Simulation summary

Formula; Space group; Case; Method; Remark; Computed maximum bandgap in the neighbourhood of the Fermi energy [eV]; Computed gap between the highest occupied and lowest unoccupied levels [eV]; experiment
BaTiSe3 (barium titanium selenide); P3m1, #156; -; r²SCANh; -; 1.174; 1.174; BaTiSe3 (P31c): band gap = 0.2 eV (lowest absorption edge in polarised infrared transmission)
TiMg2SiN4; Pmn21, #31; O substituting for N (ON) (site 1 of 3), 1 out of 16; DFT (r2SCAN); -; 2.611; 0.343; -
scandium copper zirconium selenide ScCuZrSe4; Imma, #74; -; hybrid DFT (HSE06); -; 0.540; 0.540; -
Ta2O5 (tantalum(V) oxide); Cmmm, #65; H substituting for O (HO) (site 3 of 3), 20% H substitution; DFT (PBEsol); -; 2.194; 0.000; Ta2O5 (phase not stated): band gap = 4.0 eV (n-type)
La2MgSiO6; R-3, #148; Cu substituting for Mg (CuMg), 1 out of 7; DFT (r2SCAN); doubtful: the run may have ended in a false, metastable or unconverged electronic or spin state; 2.945; 0.000; -
Rb2AuBi intermetallic; Cmcm, #63; -; PBE0; -; 2.019; 2.019; -
sodium beryllium arsenide NaBe4As3; R-3m, #166; neutral interstitial O (O_i), 32 atoms/cell; B1WC; -; 1.447; 1.447; -
magnesium lead selenide MgPb2Se3; P-3m1, #164; Te substituting for Se (TeSe) (next to 6 Pb), 1 out of 12; DFT (r2SCAN); -; 0.666; 0.666; -
Ga2TeS; Cm, #8; -; DFT-LDA; -; 1.087; 1.087; -
AlGa3SiO8; Cm, #8; -; hybrid DFT (HSE06); -; 4.972; 4.972; -
calcium scandium copper selenide CaScCuSe3; Cmcm, #63; Cd substituting for Cu (CdCu), 1 out of 6; DFT (r2SCAN); -; 1.057; 0.000; -
Cs3H2F; Immm, #71; -; DFT (r2SCAN); -; 3.152; 3.152; -
alpha-quartz silicon(IV) oxide; P3221, #154; Mg substituting for Si (MgSi), 1 out of 9; EV93; -; 4.724; 0.765; undoped SiO2 (quartz, P3121): band gap = 9.0 eV (approximate)
magnesium zinc selenide MgZnSe2; P3m1, #156; -; HSE03; -; 2.580; 2.580; -
Ga5In2As2Sb5; Imm2, #44; -; hybrid DFT (HSE06); -; 0.232; 0.232; -
Pt2Hf2S3Se5; -; free-standing 2D crystal; WC; -; 0.550; 0.550; -